{"formula": "Ga1 Hg2 Na1 S4", "sg": "I-42m", "case": "+1.5% (001) biaxial strain", "xc": "DFT-PBEsol", "volume per atom [Å3/atom]": 24}
{"formula": "NaCuCdS2", "sg": "P3m1", "xc": "hybrid DFT (HSE06)", "volume per atom [Å3/atom]": 20}
{"formula": "Ir2 Nb1 Ti1 Y1", "sg": "I-4m2", "xc": "DFT (r2SCAN)", "volume per atom [Å3/atom]": 20}
{"formula": "Ge1 Mn1", "sg": "P6/mmm", "case": "in the ferromagnetic phase", "xc": "r2SCAN+rVV10", "volume per atom [Å3/atom]": 15}
{"formula": "Se6 Sn2 Ti1", "sg": "R-3", "xc": "rev-vdW-DF2", "volume per atom [Å3/atom]": 25}
{"formula": "Ag1 Mg3 Rh1 Y3 Zn1", "sg": "P-6", "xc": "vdW-DF3-opt2", "volume per atom [Å3/atom]": 22}
{"formula": "Be1 Hg2 Te3", "sg": "P-3m1", "xc": "DFT (r2SCAN)", "volume per atom [Å3/atom]": 25}
{"formula": "Ge5 Sn3", "sg": "R3m", "xc": "GFN1-xTB (tight binding)", "volume per atom [Å3/atom]": 28}
{"formula": "BaMn2In2", "sg": "I4/mmm", "xc": "DFT (r2SCAN)", "volume per atom [Å3/atom]": 27}
{"formula": "Co7 Pt2 Y3", "sg": "R-3m", "xc": "hybrid DFT (HSE06)", "volume per atom [Å3/atom]": 17}
{"formula": "Ni2 W1 Zn3", "sg": "P4/mmm", "xc": "r2SCAN+rVV10", "volume per atom [Å3/atom]": 12}
{"formula": "Au2 V1", "sg": "Cmcm", "case": "-1.5% (001) biaxial strain", "xc": "DFT-PBEsol", "volume per atom [Å3/atom]": 16, "measured": "unstrained Au2 V1 (Cmcm): volume = 15.93 Å³/atom (diffraction)"}
{"formula": "Ga4Al3Sb4As3", "sg": "Imm2", "xc": "PET-OMat-S (machine-learned potential)", "volume per atom [Å3/atom]": 27}
{"formula": "Ca1 Pd1 Sn1", "sg": "P2_1/c", "xc": "DFT (r2SCAN)", "volume per atom [Å3/atom]": 24}
{"formula": "C12H12Br4CuN2", "sg": "P-1", "case": "+1.6% (100) biaxial strain", "xc": "HSE06+D3(BJ)", "volume per atom [Å3/atom]": 12, "measured": "unstrained C12H12Br4CuN2 (P-1): volume = 12.62 Å³/atom (120 K, diffraction)"}
{"formula": "As1 Au3 Ba2 Pb4", "sg": "P-4m2", "xc": "hybrid DFT (HSE06)", "volume per atom [Å3/atom]": 29}
{"formula": "As1 Ga3 N4", "sg": "Pmm2", "xc": "PET-OMat-S (machine-learned potential)", "volume per atom [Å3/atom]": 13}
{"formula": "Ir3Ge7-type Mo3Sb7", "case": "uniaxial strain ε = -1% along [001]", "xc": "DFT (r2SCAN)", "volume per atom [Å3/atom]": 22}
{"formula": "AgCuCoSn", "sg": "Pmmm", "xc": "LAK", "volume per atom [Å3/atom]": 16}
{"formula": "Au7 Ru1", "sg": "I4/mmm", "xc": "SevenNet-0 (machine-learned potential)", "remark": "doubtful", "volume per atom [Å3/atom]": 18}
{"formula": "Ag1 Au1 Y4 Zn2", "sg": "Pmm2", "xc": "vdW-DF-C09", "volume per atom [Å3/atom]": 22}
{"formula": "Hg4 Pb1 Se5", "sg": "I-4m2", "xc": "hybrid DFT (HSE06)", "volume per atom [Å3/atom]": 31}
{"formula": "Co6 Pd1", "sg": "C2/m", "xc": "PET-OMat-S (machine-learned potential)", "volume per atom [Å3/atom]": 12}
{"formula": "Cr5 N6 Sc1", "sg": "C2/m", "case": "at 4 GPa", "xc": "DFT (r2SCAN)", "volume per atom [Å3/atom]": 9}
{"formula": "Co2 Mo3 Rh2 Ta1", "sg": "Fmm2", "xc": "DFT (r2SCAN)", "volume per atom [Å3/atom]": 14}
{"formula": "Rh1 Ti1 V1", "sg": "P2/c", "case": "at 20 GPa", "xc": "DFT-PBEsol", "volume per atom [Å3/atom]": 13}
{"formula": "ReSnTeS2Se", "sg": "Cm", "case": "+3% biaxial strain in the (010) plane", "xc": "PET-OMAD-S (machine-learned potential)", "volume per atom [Å3/atom]": 25}
{"formula": "Cr1 Fe3 Nb2", "sg": "P6_3/mmc", "case": "uniaxial strain ε = +1.2% along [0001]", "xc": "DFT-PBEsol", "volume per atom [Å3/atom]": 13}
{"formula": "AuGaO2", "sg": "P63/mmc", "xc": "MACE-MPA-0 (machine-learned potential)", "volume per atom [Å3/atom]": 13}
{"formula": "Ca2 In1 Pt2", "sg": "Immm", "xc": "DFT-PBEsol", "volume per atom [Å3/atom]": 22}
{"formula": "C5H4N2Se2", "sg": "P21/m", "case": "at 1 GPa", "xc": "r2SCAN+D3(BJ)", "volume per atom [Å3/atom]": 11}
{"formula": "C4 Hf1 Zr4", "sg": "I4/m", "xc": "DFT-PBEsol", "volume per atom [Å3/atom]": 14}